{"formula": "trigonal O8Si2SnTi", "sg": "No. 143", "xc": "GGA-PBEsol", "orientationally averaged effective hole mass (harmonic average) [m0]": 1.527}
{"formula": "MnP-type NiSi (001)", "sg": "No. 62", "case": "5.5 Å thick film", "xc": "RPBE", "DOS near E_F (about ±0.2 eV) [states/eV per atom]": 0.582}
{"formula": "rhombohedral CrCuS2", "sg": "No. 160", "case": "neutral chromium-on-copper antisite, 28 atoms/cell", "xc": "r²SCAN", "net spin magnetization integrated over the cell [μB]": 24, "maximum atom-resolved spin moment [μB]": 3.242}
{"formula": "trigonal CGeSiSn", "sg": "No. 156", "case": "neutral silicon vacancy (next to 1 C), 32 atoms/cell", "xc": "PBE0", "remark": "doubtful: the moment doesn't fit the electron count, so bands are partly filled on this k-mesh", "calculated E_gap (HOMO-LUMO) [eV]": 0.000, "net spin magnetization integrated over the cell [μB]": 1.5, "maximum atom-resolved spin moment [μB]": 0.399}
{"formula": "Cs6TeSF2", "sg": "Fm-3m", "xc": "GGA-PBE", "orientationally averaged effective hole mass (harmonic average) [m0]": 1.059, "G_H [GPa]": 8.64, "Young's modulus (Voigt–Reuss–Hill average) [GPa]": 21.95, "highest Γ-point phonon frequency of the simulation cell [cm-1]": 200.7}
{"formula": "BN", "sg": "P-6m2", "case": "sheet, 5 layers", "xc": "LDA", "ionization energy [eV]": 6.06}
{"formula": "V2NbTa2C5", "sg": "Immm", "xc": "PET-OMat-S (machine-learned potential)", "remark": "without LO-TO splitting", "maximum zone-center phonon frequency (no LO-TO splitting) [cm-1]": 701}
{"formula": "Au (110)", "case": "10.1 Å thick film", "xc": "GGA-PBEsol", "DOS near E_F (about ±0.2 eV) [states/eV per atom]": 0.329}
{"formula": "A15 GaNb3", "sg": "No. 223", "case": "tin dopant on a gallium site, 1 out of 8", "xc": "PET-OMat-S (machine-learned potential)", "ΔE_sub [eV]": 0.07}
{"formula": "rhombohedral Al4Ir2NiRu (10-10)", "sg": "No. 166", "case": "6.0 Å thick film", "xc": "GGA-PBEsol", "surface energy γ [J/m^2]": 2.54}
{"formula": "trigonal Fe2Ni", "sg": "No. 164", "xc": "EAM (force field)", "V/N [Å³/atom]": 11.6}
{"formula": "tetragonal CoFe2Ni (110)", "sg": "No. 123", "case": "4.0 Å thick film", "xc": "r²SCAN", "remark": "doubtful: the cells may differ in a second way, such as a distortion that only some of them made, so their differences needn't come from the stated change", "DOS near E_F (about ±0.2 eV) [states/eV per atom]": 0.467, "near-E_F spin polarization [%]": -49.71, "maximum atom-resolved spin moment [μB]": 3.039}
{"formula": "GeS", "case": "sheet", "xc": "PBE0@PBE", "electron affinity χ [eV]": 2.74}
{"formula": "orthorhombic B3NP2", "sg": "No. 44", "xc": "r²SCAN", "cell length a [Å]": 3.009, "b-axis lattice constant [Å]": 9.035, "cell parameter along the c axis [Å]": 4.244}
{"formula": "monoclinic AlGa2Li3S6", "sg": "No. 5", "case": "two-dimensional crystal, N = 3 layers", "xc": "LDA", "remark": "doubtful: it includes the strain energy of another functional's geometry", "cleaving energy [J/m^2]": 0.29}
{"formula": "tetragonal I2Pb (001)", "sg": "No. 136", "case": "9.5 Å thick film", "xc": "GGA-PBEsol", "electron affinity χ [eV]": 3.87}
{"formula": "orthorhombic Mn2P2PtRu", "sg": "No. 31", "xc": "GGA-PBEsol", "ΔE_f [eV atom⁻¹]": -0.48}
{"formula": "orthorhombic BiGaNi2 (010)", "sg": "No. 26", "case": "12.0 Å thick film", "xc": "GGA-PBEsol", "work function Φ [eV]": 4.30}
{"formula": "trigonal S4Se4TaW3", "sg": "No. 156", "xc": "PBE+D3(BJ)", "DOS near E_F (about ±0.4 eV) [states/eV per atom]": 0.196}
{"formula": "alpha-quartz O2Si (0001)", "case": "5.5 Å thick film", "xc": "HSE06+D3(BJ)", "calculated band gap E_g [eV]": 5.26, "experimental value": "bulk O2Si (quartz, P3121): band gap 9.0 eV (approximate)"}
{"formula": "hexagonal Al3Ir", "sg": "No. 194", "case": "copper dopant on an aluminum site, 1 out of 36", "xc": "revPBE", "DOS near E_F (about ±0.4 eV) [states/eV per atom]": 0.301}
{"formula": "rhombohedral Br3Cr", "sg": "No. 148", "xc": "HSE", "maximum atom-resolved spin moment [μB]": 2.958, "experimental value": "ordered moment 2.83 μB (rhombohedral BiI3 type, for Cr, polarized neutron diffraction)"}
{"formula": "HfTaSe4", "sg": "P-3m1", "xc": "r²SCAN+D3(BJ)", "cell length a [Å]": 3.620, "cell parameter along the c axis [Å]": 12.43}
{"formula": "trigonal Se2V", "sg": "No. 164", "case": "two-dimensional crystal, layer number N = 1", "xc": "LDA", "remark": "not the ground state", "DOS near E_F (about ±0.2 eV) [states/eV per atom]": 0.844, "maximum atom-resolved spin moment [μB]": 0.088, "near-E_F spin polarization [%]": -9.74}
{"formula": "tetragonal AsLaMn (100)", "sg": "No. 129", "case": "8.0 Å thick film", "xc": "GGA-PBE", "magnetic moment [Bohr magnetons per atom]": 0.59}
{"formula": "rhombohedral ordered Zr0.5Ti0.5N (11-20)", "sg": "No. 166", "case": "9.3 Å thick film", "xc": "r²SCAN", "surface energy γ [J/m^2]": 2.71}
{"formula": "MgZn2Te3", "sg": "P3m1", "xc": "HSE", "calculated minimum direct band gap [eV]": 2.099}
{"formula": "orthorhombic CN2Nb2Ta", "sg": "No. 71", "xc": "PET-OMat-S (machine-learned potential)", "bulk modulus B [GPa]": 277}
{"formula": "monoclinic ordered InSe0.625S0.375", "sg": "No. 8", "case": "two-dimensional crystal, N = 2 layers", "xc": "PBE+D3(BJ)", "orientationally averaged effective hole mass (harmonic average) [m0]": 4.350}
{"formula": "ScAlN2", "sg": "P4/mmm", "case": "neutral N vacancy (next to 2 Al and 4 Sc), 32-atom cell, from the pure elements", "xc": "PET-OMat-S+D3(BJ) (machine-learned potential)", "ΔE_f [eV]": 3.87}
{"formula": "Cu3In2AlO6", "sg": "C2/m", "case": "(010) surface, 4.8 Å film", "xc": "LDA", "ionization energy [eV]": 4.71}
{"formula": "Ga2Al4As2PSb3", "sg": "Pm", "xc": "PET-OMat-S (machine-learned potential)", "bulk modulus B [GPa]": 56}